{"formula": "trigonal ordered Cd₀.₁₂₅Zn₀.₈₇₅S", "sg": "P3m1", "case": "+5.4% shear deformation between [0001] and [11̄00]", "xc": "HSE06@PBE", "calculated VBM–CBM gap [eV]": 2.55}
{"formula": "rhombohedral CdAl₂GeO₆", "sg": "R3", "case": "+2.25% shear deformation between [11̄00] and [112̄0]", "xc": "PBE+D3(BJ)", "calculated VBM–CBM gap [eV]": 2.51}
{"formula": "cubic intermetallic FeIrPt₂", "sg": "Fm3̄m", "xc": "WC", "calculated VBM–CBM gap [eV]": 0.00}
{"formula": "In2GaAl3P6", "sg": "P-4m2", "case": "-3% biaxial strain in the (110) plane, other dimensions held", "xc": "GGA-PBEsol", "calculated VBM–CBM gap [eV]": 1.23}
{"formula": "orthorhombic V₆O₇F₅", "sg": "Amm2", "case": "Amm2-ordered, unlike-pair fraction 43%", "xc": "r²SCAN", "calculated VBM–CBM gap [eV]": 0.00}
{"formula": "SnGeC3", "sg": "R3m", "xc": "DFT-LDA", "calculated VBM–CBM gap [eV]": 0.00}
{"formula": "monoclinic ordered Sn₀.₃₇₅Ge₀.₆₂₅Se₀.₈₇₅Te₀.₁₂₅", "sg": "Pm", "case": "+3.6% shear deformation between [100] and [010]", "xc": "rev-vdW-DF2", "remark": "doubtful: the k-points may have missed a band edge, or a crossing of bands", "calculated VBM–CBM gap [eV]": 0.53}
{"formula": "monoclinic LaPb₂TaO₆ (lanthanum lead tantalum oxide)", "sg": "C2/m", "case": "+1.2% (001) biaxial strain", "xc": "r²SCAN", "calculated VBM–CBM gap [eV]": 2.27}
{"formula": "trigonal MgZn₂O₃ (magnesium zinc oxide)", "sg": "P3m1", "case": "+3% (0001) biaxial strain", "xc": "HSE06@PBE", "calculated VBM–CBM gap [eV]": 2.93, "measured": "MgZn2O3 (alloy, P63mc): band gap = 3.99 eV (film, optical transmission)"}
{"formula": "orthorhombic intermetallic Ti₂W₅", "sg": "Fmmm", "xc": "GGA-PBE", "calculated VBM–CBM gap [eV]": 0.00}
{"formula": "trigonal Zn₂AsI", "sg": "P3m1", "xc": "PBE+D3(BJ)", "calculated VBM–CBM gap [eV]": 0.32}
{"formula": "FeCoMn2", "sg": "Fm-3m", "xc": "r²SCAN", "calculated VBM–CBM gap [eV]": 0.00}
{"formula": "monoclinic Pb₃Cd₂Se₅ (lead cadmium selenide)", "sg": "C2/m", "case": "+2% biaxial strain parallel to (001), zero out-of-plane strain", "xc": "HSE06@PBE", "calculated VBM–CBM gap [eV]": 0.97}
{"formula": "monoclinic intermetallic AgInCuSn", "sg": "Pm", "xc": "WC", "calculated VBM–CBM gap [eV]": 0.00}
{"formula": "monoclinic CdSnO₂ (cadmium tin oxide)", "sg": "P2₁/m", "case": "under 12 GPa pressure", "xc": "vdW-DF-cx", "calculated VBM–CBM gap [eV]": 0.18}
{"formula": "monoclinic Ni₃Sn₂Sb₂ (nickel tin antimonide)", "sg": "C2/m", "case": "+1% strain applied along the [001] axis", "xc": "GGA-PBE", "calculated VBM–CBM gap [eV]": 0.00}